Calculated properties

We ran PET-OMat-S (machine-learned potential) on GaAl5P6 in P-4m2 (at 4 GPa) and found that its volume is 20.0 Å³ per atom.

When the sodium sulfide NaS in P$\bar{6}$m2, No. 187 is calculated with DFT-LDA, the volume is 20.9 Å³ per atom. In experiments on NaS (R-3m), the volume is 26.23 Å³/atom (diffraction).

When Ba2Ag in I4/mmm is calculated with MACE-MPA-0 (machine-learned potential), the volume is 45.1 Å³ per atom.

We ran HISS on GdSc$_{5}$TeO$_{12}$ in P1, No. 1 and found that its volume is 11.7 Å³ per atom.

We ran DFT-LDA on the yttrium aluminum gallium nitride YAl$_{2}$Ga$_{2}$N$_{5}$ in R3m, No. 160 and found that its volume is 11.9 Å³ per atom.

When TiMo$_{6}$Ga intermetallic in Amm2, No. 38 is calculated with r²SCAN+SOC, the volume is 15.6 Å³ per atom.

When the platinum palladium silver silicide PtPdAgSi in P4mm, No. 99 is calculated with DFT (r2SCAN), the volume is 15.0 Å³ per atom.

We ran DFT (r2SCAN) on NbSiAs in P4/nmm, No. 129 (-2% isotropic strain within the (110) plane) and found that its volume is 15.7 Å³ per atom. Experiment gives unstrained NbSiAs (P4/nmm) a volume of 16.04 Å³/atom (diffraction).

When Au$_{2}$Al intermetallic in C2/m, No. 12 is calculated with PET-OMAD-S (machine-learned potential), the volume is 16.5 Å³ per atom.

We ran PET-OMat-S (machine-learned potential) on SnGe$_{2}$Si$_{7}$ in R3m, No. 160 and found that its volume is 22.4 Å³ per atom.

We ran rev-vdW-DF2 on TaNi3 in Pm-3m and found that its volume is 12.3 Å³ per atom. In the lab, TaNi3 (Pmmn) shows a volume of 12.22 Å³/atom (diffraction).

We ran DFT (PBEsol) on In$_{2}$AlGaP$_{3}$As in Cm, No. 8 (+1% isotropic strain within the (010) plane) and found that its volume is 23.6 Å³ per atom.

When Ca$_{2}$BrF$_{3}$ in Pn$\bar{3}$m, No. 224 is calculated with r²SCAN+D3(BJ)-ATM, the volume is 18.3 Å³ per atom.

When the magnesium niobium oxide Mg$_{3}$Nb$_{2}$O$_{8}$ in R$\bar{3}$m, No. 166 is calculated with DFT (PBEsol), the volume is 11.9 Å³ per atom.

We ran r²SCAN+SOC on EuGe2-type BaSi$_{2}$ (-0.75% isotropic strain within the (11$\bar{2}$0) plane) and found that its volume is 25.3 Å³ per atom. Experimentally, unstrained BaSi2 (P-3m1) has a volume of 25.20 Å³/atom (diffraction).

When Co2B in I4/mcm is calculated with DFT-LDA, the volume is 8.1 Å³ per atom. In experiments on Co2B (I4/mcm), the volume is 8.85 Å³/atom (diffraction).

We ran DFT (r2SCAN) on LiSrCuClF$_{5}$ in P1, No. 1 and found that its volume is 14.3 Å³ per atom.

We ran BLYP+D3 on the indium aluminum antimonide In$_{4}$AlSb$_{5}$ in R3m, No. 160 and found that its volume is 35.8 Å³ per atom.

When the lithium magnesium vanadium oxide LiMgVO$_{4}$ in Cmcm, No. 63 is calculated with DFT (PBEsol), the volume is 10.7 Å³ per atom. Measurements on LiMgVO4 (Cmcm) find a volume of 10.80 Å³/atom (293 K, diffraction).

We ran PET-OMAD-S (machine-learned potential) on CO$_{2}$ in P4$_{3}$2$_{1}$2, No. 96 and found that its volume is 7.5 Å³ per atom. In the lab, CO2 (Pa-3) shows a volume of 14.82 Å³/atom (150 K, diffraction).

When HfCo$_{2}$Al intermetallic in I4/mmm, No. 139 is calculated with DFT (PBEsol), the volume is 13.3 Å³ per atom.

We ran PET-OMat-S (machine-learned potential) on AgAl$_{3}$ intermetallic in P2/c, No. 13 and found that its volume is 16.8 Å³ per atom.

When RaSrPd2O6 in P3m1 is calculated with MS1, the volume is 15.3 Å³ per atom.

When the lanthanum iron iridium silicide LaFeIrSi$_{2}$ in I$\bar{4}$m2, No. 119 is calculated with hybrid DFT (HSE06), the volume is 16.9 Å³ per atom.

When ZrRu4Al3 in P4/mmm is calculated with DFT (PBEsol), the volume is 14.1 Å³ per atom.

When BaPt2Zn2 in I4/mmm is calculated with r²SCAN+SOC, the volume is 20.8 Å³ per atom.

We ran PET-OMat-S (machine-learned potential) on Sc$_{2}$TeSe$_{3}$ in Cm, No. 8 and found that its volume is 23.1 Å³ per atom.

When the zirconium tin oxide ZrSnO$_{4}$ in C2/c, No. 15 is calculated with DFT (PBEsol), the volume is 11.4 Å³ per atom.

We ran DFT (r2SCAN) on the yttrium scandium indium nitride YSc$_{4}$InN$_{6}$ in P3m1, No. 156 and found that its volume is 12.1 Å³ per atom.

We ran hybrid DFT (HSE06) on TaAg in P4/mmm and found that its volume is 17.4 Å³ per atom.

We ran EAM (force field) on PtAl$_{7}$ intermetallic in C2/m, No. 12 and found that its volume is 15.7 Å³ per atom.

When MoPt$_{3}$Zn$_{2}$ intermetallic in P4/mmm, No. 123 is calculated with DFT (r2SCAN), the volume is 14.5 Å³ per atom.